DFT results

[MACE-MPA-0 (machine-learned potential)] soda niter (sodium nitrate), at 7.5 GPa: volume per atom = 11 A^3/atom; vs lab value: NaNO3 (R-3c) at ambient pressure: volume 12.48 Å³/atom (293 K, diffraction)
[DFT (PBE)] cubic vanadium (space group Im-3m), +0.5% uniaxial strain along [001]: volume per atom = 14 A^3/atom; vs lab value: unstrained V (Im-3m): volume 13.94 Å³/atom (diffraction)
[EAM (force field)] orthorhombic PtCu3 (space group Pmmm) (remark: doubtful: it relaxed to a cell whose proportions differ from the given one's by over 8%): volume per atom = 12 A^3/atom
[GFN1-xTB (tight binding)] zinc-blende gallium phosphide (space group F-43m), -2% biaxial strain in the (111) plane: volume per atom = 22 A^3/atom; vs lab value: unstrained GaP (F-43m): volume 20.24 Å³/atom (diffraction)
[MS2] RuTe2 (space group Pa-3): volume per atom = 22 A^3/atom; vs lab value: volume 21.75 Å³/atom (diffraction)
[LAK] tetragonal barium copper sulfur fluoride (space group P4/nmm): volume per atom = 20 A^3/atom
[DFT (PBE)] tetragonal Rh3Ag (space group P4/mmm): volume per atom = 15 A^3/atom
[DFT (PBEsol)] monoclinic Mg3ZnSe4 (space group Cm): volume per atom = 25 A^3/atom
[DFT (PBEsol)] tetragonal K2BrCl (space group P4/mmm): volume per atom = 33 A^3/atom
[DFT (PBEsol)] 2H-LiNbS2, -1% uniaxial strain along [0001]: volume per atom = 15 A^3/atom; vs lab value: unstrained LiNbS2 (P63/mmc): volume 15.49 Å³/atom (diffraction)
[DFT (LDA)] niobium iron antimonide half-Heusler: volume per atom = 17 A^3/atom
[PET-MAD-S 1.6 (machine-learned potential)] rock-salt YSe (space group Fm-3m), -2% biaxial strain in the (001) plane: volume per atom = 23 A^3/atom; vs lab value: unstrained YSe (Fm-3m): volume 23.19 Å³/atom (diffraction)
[DFT (PBE)] damiaoite (PtIn2): volume per atom = 23 A^3/atom; vs lab value: volume 21.37 Å³/atom (diffraction)
[DFT (PBE)] hexagonal diamond silicon: volume per atom = 21 A^3/atom; vs lab value: Si (Fd-3m): volume 20.02 Å³/atom (diffraction)
[DFT (LDA)] α-lithium magnesium nitride (space group F-43m): volume per atom = 10 A^3/atom
[PET-OMat-S (machine-learned potential)] O3-NaScO2 (space group R-3m), at 8 GPa: volume per atom = 11 A^3/atom; vs lab value: NaScO2 (R-3m) at ambient pressure: volume 11.77 Å³/atom (diffraction)
[DFT (PBE)] rock-salt calcium selenide, at 4 GPa: volume per atom = 25 A^3/atom
[DFT (PBE)] tetragonal Zr2NbCN2 (space group I4mm): volume per atom = 12 A^3/atom
[DFT (PBE)] tetragonal BeZnS2 (space group P-4m2): volume per atom = 17 A^3/atom
[PBEsol+D3(BJ)] K3OI (space group Pm-3m), at 4 GPa: volume per atom = 24 A^3/atom; vs lab value: K3OI (Pm-3m) at ambient pressure: volume 29.49 Å³/atom (diffraction)
[DFT (PBEsol)] ThCr2Si2-type SrCo2Si2: volume per atom = 16 A^3/atom
[DFT (r2SCAN)] tetragonal HfTiB2 (space group P4/mmm): volume per atom = 13 A^3/atom
[AM05] β-cristobalite silica (space group I-42d): volume per atom = 16 A^3/atom; vs lab value: SiO2 (P3221): volume 12.58 Å³/atom (298 K, diffraction)
[DFT (LDA)] B1 zinc oxide: volume per atom = 9 A^3/atom; vs lab value: ZnO (P63mc): volume 11.90 Å³/atom (293 K, diffraction)